Computed values

LaNbO4 (I41/a) / r²SCAN / maximum zone-center phonon frequency without the nonanalytic correction: 807 cm⁻¹ / Raman scattering efficiency of the strongest peak in the 120–400 cm⁻¹ range: 257.6 10⁻⁹ per cm and steradian / total Raman scattering efficiency in the 120–400 cm⁻¹ range (excluding LO modes): 739.0 10⁻⁹ per cm and steradian / Raman area ratio A_peak/A_total (strongest peak within 120–400 cm⁻¹ over full spectrum): 21 %; vs expt.: LaNbO4 (C2/c): highest zone-centre phonon = 803 cm⁻¹ (at room temperature, by Raman spectroscopy, on a polycrystal)
TlSbTe2 (R-3m) / rev-vdW-DF2 / E_f: -0.21 eV atom⁻¹
ZrTeI (P3m1) / vdW-DF3-opt2 / E_f: -0.87 eV atom⁻¹
Pt2NiGe (Fmmm) / r²SCAN / net spin moment: 0.00 μ_B/atom